Task: estimate the DFT-r2SCAN result for the (210) surface of LiAg3O4 (P-43n).
Answer: specific surface energy 0.8 J/m²

Q: What does r2SCAN+D4 give for Li4YP2 (R-3m)?
A: The shear modulus is 54 GPa and the modulus of elasticity is 124 GPa.

Q: What does DFT-r2SCAN give for the (11-20) face of Ti3Ni4Zn (R-3m, #166)?
A: The E_vac − EF is 4.2 eV.

Q: What does DFT-HSE06 give for Ba3Se2S (P-3m1, #164)?
A: The calculated bandgap is 2.9 eV.

Q: What does Meep, on r2SCAN+rVV10 with the gap of HSE06 give for GaAl4Sb5 (R3m, #160)?
A: The ER of the wire-grid polarizer (WGP) at 193 nm is 14.0 dB and the transmittance of the wire-grid polariser at a wavelength of 193 nm is 33 %.

Task: estimate the r2SCAN+U result for tetragonal SrTiO3 (I4/mcm, #140).
Answer: enthalpy of formation -3.5 eV per atom
When SrTiO3 (cubic, Pm-3m) is measured, the formation enthalpy is -1684 kJ/mol.

Q: What does r2SCAN+U give for Dy2NiTcO6 (P21/c, #14) (remark: 4f moments left out)?
A: The highest magnetic moment on any atom is 1.65 Bohr magnetons, the net magnetization is 0.10 T and the energy advantage of parallel spin alignment over the best alternative arrangement is -53 meV per magnetic atom.

Q: What does DFT-r2SCAN give for Mg2GaSbO6 (R3)?
A: The shear modulus is 97 GPa and the modulus of elasticity is 247 GPa.

Q: What does Boltzmann equation in r2SCAN give for CaGeO3 garnet?
A: The coherence fraction κC/(κP + κC) at 300 K from r2SCAN BTE calculations is 17.42 % and the average phonon linewidth-to-frequency ratio at 300 K from the Boltzmann transport equation with r2SCAN is 1.42 %.

Q: What does PBE0 give for corundum-type Tl2O3?
A: The calculated minimum direct band gap is 0.62 eV, the ρ_calc is 10.72 g cm⁻³ and the formation energy with respect to competing phases is 29 meV/atom.
When Tl2O3 (Ia-3) is measured, the band gap is 1.4 eV. When Tl2O3 (cubic, Ia-3) is measured, the density is 10.2 g/cm³ (298 K).

Task: estimate the HSE06+D3 result for AlTe (R-3m).
Answer: calculated bandgap 1.3 eV

Task: estimate the HSE06 with spin-orbit coupling where it matters, at 300 K result for wolframite-type ScTaO4 (P2/c) (carriers: electrons).
Answer: HSE06 electron DOS mass 5.23 m_0

Q: What does DFT-r2SCAN give for Cs2NiF6 (Fm-3m, #225)?
A: The bulk elastic modulus is 20 GPa.

Task: estimate the DFT-r2SCAN result for Mn2GaPaO6 (R3).
Answer: highest magnetic moment on any atom 4.20 Bohr magnetons, net magnetization 0.00 T and energy advantage of parallel spin alignment over the best alternative arrangement -16 meV per magnetic atom

Q: What does DFT-r2SCAN give for MnP-type WP (Pnma, #62)?
A: The V/N is 15 Å^3/atom.
Experimentally, WP (Pnma) has a volume of 14.39 Å³/atom (diffraction).

Task: estimate the DFT-r2SCAN result for V6CrGe (Pm-3, #200).
Answer: V/N 13 Å^3/atom

Task: estimate the DFT-r2SCAN result for the (41-50) face of Mg13Ir3 (R-3c, #167).
Answer: specific surface energy 1.1 J/m²

Task: estimate the r2SCAN+rVV10 result for the (211) face of aragonite-type PbCO3.
Answer: specific surface energy 0.5 J/m²

Task: estimate the DFT-r2SCAN result for Zr6C5 (C2/m, #12).
Answer: electron-phonon resistivity at 300 K 20 μΩ-cm

Task: estimate the Boltzmann equation in r2SCAN result for Hf3Al3N (Fd-3m, #227) (remark: without scattering by electrons; metallic, and in good metals electrons carry most of the heat; the lattice part leaves out scattering by electrons, so may be too high).
Answer: ratio of κL in the most conductive direction to that in the least conductive at 300 K (Boltzmann transport, r²SCAN) 1.00, lattice thermal conductivity along the least conductive direction at 300 K (BTE, r2SCAN) 6.21 W m⁻¹ K⁻¹ and orientationally averaged κ_lat at 300 K from r2SCAN 6.21 W m⁻¹ K⁻¹

Q: What does DFT-r2SCAN give for Ni3Sn4 (C2/m, #12)?
A: The λ⟨ω²⟩ (r2SCAN) is 71 meV² and the ω_log is 14.3 meV.

Task: estimate the DFT-r2SCAN result for Pd7Ga (Fm-3m, #225).
Answer: V/N 15 Å^3/atom

Task: estimate the r2SCAN+rVV10 result for the (100) surface of NbI3Cl (C2/m).
Answer: specific surface energy 0.1 J/m²

Q: What does DFT-r2SCAN give for ScAlGe (Cmcm, #63)?
A: The shear modulus is 63 GPa and the modulus of elasticity is 155 GPa.